With HSE, we obtain for CoAsS in Pca21 a theoretical energy gap of 1.78 eV. In the lab, it shows a band gap of 0.6 eV (cobaltite, 298 K). Calculations on ScGaAl2N4 in P3m1 (+1% uniaxial deformation along [0001], cell otherwise fixed) with r²SCAN+D3(BJ)-ATM yield a theoretical energy gap of 3.25 eV. With HISS, we obtain for Cd3ZnO4 in P-43m a theoretical energy gap of 2.03 eV. When Cd3ZnO4 (alloy, Fm-3m) is measured, the optical gap is 2.8 eV. Calculations on YZrZn2 in Amm2 with r²SCAN+SOC yield a theoretical energy gap of 0.00 eV. Calculations on CoSnCl5F in P1 (pressurized to 2 GPa) with HSE yield a theoretical energy gap of 3.55 eV. With LDA, we obtain for zinc-blende MgS a theoretical energy gap of 3.37 eV. Calculations on 4H-SnS2 in P6_3mc (under +1.8% shear between [0001] and [1-100]) with GW (G₀W₀@r²SCAN) yield a theoretical energy gap of 2.51 eV. In the lab, unstrained SnS2 (4-layer polytype, P63mc) shows a band gap of 2.22 eV (optical absorption). With HISS, we obtain for monoclinic CaGe2O5 a theoretical energy gap of 5.73 eV. With HSE, we obtain for Ga2SiTe in I-42d (uniaxial strain ∥ [001]: -2%) a theoretical energy gap of 1.36 eV. With r²SCAN, we obtain for Pd4CuAl3 in P4/mmm a theoretical energy gap of 0.00 eV. With GW (G₀W₀@r²SCAN), we obtain for KGeSb in P3m1 a theoretical energy gap of 0.67 eV. With HISS, we obtain for PbGeAs2 in I-42d (in the CdGeAs2 lattice) a theoretical energy gap of 0.00 eV.